Calculated properties

| Compound | Symmetry | System | measured | Functional | Remark | Result |
|---|---|---|---|---|---|---|
| MgIn2S4 | Imma | - | - | B3LYP | - | calculated E_g^dir 2.01 eV |
| CdCl2-type MnCl2 | - | - | formation enthalpy -481.3 kJ/mol (298 K) | PBE+D3 | D3 may have made this false | heat of formation -1.24 eV atom⁻¹ |
| Pb2O3 | P2_1/c, no. 14 | on the r2SCAN structure | - | G0W0 from r²SCAN, plus r²SCAN's shift by spin-orbit coupling | - | calculated E_g 2.19 eV |
| Zn2SiO4 | R-3 | - | formation enthalpy -1636.7 kJ/mol (298 K) | vdW-DF-cx | - | heat of formation -2.10 eV atom⁻¹ |
| Cs2Cd3Te4 | Ibam, no. 72 | - | - | B3LYP | - | heat of formation -0.91 eV atom⁻¹ |
| Zr5Sn3 | P63/mcm | - | - | PET-MAD (a learned potential that was trained on r²SCAN), at its own relaxed structure and not DFT's | - | volume 22.8 Å³ per atom |
| spinel ZnCr2S4 | Fd-3m, no. 227 | - | - | B3LYP | - | highest Γ-point phonon frequency including LO-TO splitting 386 cm-1 |
| monticellite (CaMgSiO4) | - | - | shear modulus 55.2 GPa (monticellite (olivine), single crystal, 298 K, isotropic average) | revPBE | - | polycrystalline shear modulus G 51.2 GPa; E_iso 129 GPa; Poisson coefficient ν in the isotropic approximation 0.264; single-crystal elastic constant C11 134 GPa; single-crystal elastic constant C12 64.2 GPa; single-crystal elastic constant C13 48.2 GPa |
| geikielite (MgTiO3) | - | - | - | B3LYP | the highest of several in any direction | ω_LO(Γ) 817 cm-1 |
| K2Zn(CN)4 | Fd-3m | - | - | HSE06+D3 | - | polycrystalline shear modulus G 3.95 GPa; E_iso 11.1 GPa; Poisson coefficient ν in the isotropic approximation 0.403; single-crystal elastic constant C11 26.8 GPa; single-crystal elastic constant C12 15.2 GPa; single-crystal elastic constant C13 15.2 GPa |
| rock-salt SrSe | Fm-3m | on the r2SCAN+rVV10 structure | band gap 3.81 eV (NaCl type, single crystal, 2 K, indirect, X conduction band to Γ valence band) | G0W0 from PBE | - | calculated E_g 3.80 eV |
| β-FeSe | P4/nmm, no. 129 | - | - | B3LYP | - | calculated E_g 2.04 eV |
| BaCuSF | P4/nmm | - | - | vdW-DF-cx | - | volume 18.4 Å³ per atom |
| NaSc(SeO3)2 | Pnma, no. 62 | - | - | r²SCAN+D4 | - | heat of formation -1.90 eV atom⁻¹ |
| TbN | Fm-3m | - | volume 15.01 Å³/atom (diffraction) | vdW-DF-cx | - | volume 14.7 Å³ per atom |
| IrAs3 | Im-3 | - | bulk modulus 150 GPa (skutterudite) | PET-OMAD, Reuss's bound at 300 K, on a structure that the potential relaxed and DFT didn't | - | B_0 126 GPa |
| YNiGe3 | Cmmm | - | - | rev-vdW-DF2 | - | heat of formation -0.61 eV atom⁻¹ |
| MoBr3 | Pmmn, no. 59 | - | volume 28.70 Å³/atom (298 K, diffraction) | PET-OMATPES (a learned potential that was trained on r²SCAN), at its own relaxed structure and not DFT's | in space group P6_3/mcm | volume 31.1 Å³ per atom |
| α-NiS | P63/mmc | - | formation enthalpy -92.8 kJ/mol (NiAs type, 298 K) | HSE06+D3 | D3 may have made this false | heat of formation -0.85 eV atom⁻¹ |
| L12 Pd3Sn | Pm-3m, no. 221 | - | - | r²SCAN+rVV10 | - | E_coh 4.73 eV atom⁻¹ |
| delta-YH2 | Fm-3m, no. 225 | - | volume 12.02 Å³/atom (diffraction) | rVV10 | - | volume 11.9 Å³ per atom |
| calcite CaCO3 | R-3c, no. 167 | - | bulk modulus 73.2 GPa (calcite) | rev-vdW-DF2, Reuss's bound, as under hydrostatic pressure | - | B_0 76 GPa |
| TbMnO3 | Pnma | - | a = 5.3, b = 5.853, c = 7.399 Å (orthorhombic perovskite, single crystal, Pbnm setting, single-crystal X-ray diffraction, on the paper's own axes) | revPBE+D3 | - | cell length a 5.877 Å; cell parameter along the b axis 7.371 Å; c 5.266 Å |
| C15 HfZn2 | - | - | - | r²SCAN+D3 | - | spin moment per Hf atom 0.60 μB |